{"compound": "A15 Nb3Al", "system": "point defect Cd_{Al}, doped with 6.25% cadmium", "method": "r2SCAN", "lattice parameter a [Å]": 5.191, "average distance from the dopant site to its 12 nearest neighbors [Å]": 2.978, "ΔV/V (per-atom volumes) [%]": 0.391}
{"compound": "ordered Hf1.5Zr1.5NbN4", "space_group": "C2/m, monoclinic", "method": "r2SCAN", "lattice parameter a [Å]": 5.538, "b [Å]": 3.197, "lattice parameter c [Å]": 20.98}
{"compound": "Sc2TiMnSi2", "space_group": "P-4m2", "system": "Cr substituting for Mn, 1 in 4", "method": "r2SCAN", "remark": "doubtful", "lattice parameter a [Å]": 3.850, "lattice parameter c [Å]": 7.044, "average distance from the dopant site to its 8 nearest neighbors [Å]": 2.665, "ΔV/V (per-atom volumes) [%]": 0.260}
{"compound": "YGaF6 (yttrium gallium fluoride)", "space_group": "Fm-3m, cubic", "system": "point defect Zr_{Y}, 1 in every 8 substituted", "method": "r2SCAN", "lattice parameter a [Å]": 8.098, "average distance from the dopant site to its 6 nearest neighbors [Å]": 2.134, "ΔV/V (per-atom volumes) [%]": -0.485}
{"compound": "Ba2Ga3Sn5 intermetallic", "space_group": "C222, orthorhombic", "system": "point defect Al_{Sn} (site 1 of 4), 1 in every 15 substituted", "method": "PBEsol", "lattice parameter a [Å]": 7.374, "b [Å]": 7.125, "lattice parameter c [Å]": 10.53, "average distance from the dopant site to its 4 nearest neighbors [Å]": 2.622, "ΔV/V (per-atom volumes) [%]": -1.030}
{"compound": "ordered W0.6Mo0.4S1.4Se0.6", "space_group": "Cm, monoclinic", "method": "r2SCAN+D3(BJ)", "lattice parameter a [Å]": 24.00, "b [Å]": 3.209, "lattice parameter c [Å]": 7.305}
{"compound": "PtSeTe", "space_group": "C2/m, monoclinic", "method": "PBEsol", "lattice parameter a [Å]": 12.18, "b [Å]": 3.897, "lattice parameter c [Å]": 6.741}
{"compound": "Li2PtO3 (lithium platinum oxide)", "space_group": "C2/m, monoclinic", "method": "r2SCAN", "lattice parameter a [Å]": 5.195, "b [Å]": 8.986, "lattice parameter c [Å]": 5.071, "measured": "a = 5.184 Å (on the paper's own axes)"}
{"compound": "Hf8CN5", "space_group": "Cm, monoclinic", "method": "r2SCAN", "lattice parameter a [Å]": 10.20, "b [Å]": 4.530, "lattice parameter c [Å]": 9.057}
{"compound": "ordered Sn0.25Ge0.5625Si0.1875", "space_group": "P1, triclinic", "method": "r2SCAN", "lattice parameter a [Å]": 4.122, "b [Å]": 7.155, "lattice parameter c [Å]": 14.17}
{"compound": "TiTa2W3 intermetallic", "space_group": "P4/mmm, tetragonal", "system": "point defect Mo_{Ta}, 1 in every 8 substituted", "method": "r2SCAN", "lattice parameter a [Å]": 3.205, "lattice parameter c [Å]": 9.586, "average distance from the dopant site to its 8 nearest neighbors [Å]": 2.751, "ΔV/V (per-atom volumes) [%]": -0.637}
{"compound": "HfZr2S6 (hafnium zirconium sulfide)", "system": "point defect Bi_{Hf} in a sheet, 1 in every 4 substituted", "method": "r2SCAN", "lattice parameter a [Å]": 6.404, "geometric thickness (center to center of the outermost atoms) [Å]": 2.975, "average distance from the dopant site to its 6 nearest neighbors [Å]": 2.758, "relative change in area per atom [%]": 1.299}
{"compound": "NiAs-type TiS", "system": "point defect Mg_{Ti}, 1 in every 18 substituted", "method": "r2SCAN", "lattice parameter a [Å]": 3.306, "lattice parameter c [Å]": 6.362, "average distance from the dopant site to its 6 nearest neighbors [Å]": 2.509, "ΔV/V (per-atom volumes) [%]": 1.554}
{"compound": "ZrPdAs (zirconium palladium arsenide)", "space_group": "P63/mmc, hexagonal", "system": "point defect Ag_{Pd}, 1 in every 12 substituted", "method": "r2SCAN", "lattice parameter a [Å]": 4.198, "lattice parameter c [Å]": 14.13, "average distance from the dopant site to its 3 nearest neighbors [Å]": 2.527, "ΔV/V (per-atom volumes) [%]": 0.191}
{"compound": "La3NbO7", "space_group": "Cmcm", "system": "Ir substituting for Nb, 1 in 4", "method": "HSE06", "lattice parameter a [Å]": 11.11, "b [Å]": 7.616, "lattice parameter c [Å]": 7.735, "average distance from the dopant site to its 6 nearest neighbors [Å]": 1.964, "ΔV/V (per-atom volumes) [%]": -0.130}
{"compound": "Zr3Ti3C2N4", "space_group": "Pmm2", "system": "Hf substituting for Zr (next to 6 N), 8.33% Hf", "method": "r2SCAN", "lattice parameter a [Å]": 3.151, "b [Å]": 4.472, "lattice parameter c [Å]": 9.471, "average distance from the dopant site to its 6 nearest neighbors [Å]": 2.209, "ΔV/V (per-atom volumes) [%]": -0.245}